| compound | symmetry | functional | a-axis length [Å] | cell parameter along the b axis [Å] | cell length c [Å] | mass per unit volume [g/cm3] | average distance from each atom to its closest neighbor [Å] | shortest Au–neighbor distance in the first coordination shell [Å] | measured |
|---|---|---|---|---|---|---|---|---|---|
| orthorhombic AuTe2I | Pmma | DFT-r2SCAN | 12.98 | 4.094 | 4.806 | 7.532 | 2.891 | 2.713 | a = 12.579, b = 4.056, c = 4.741 Å (diffraction, on the paper's own axes) |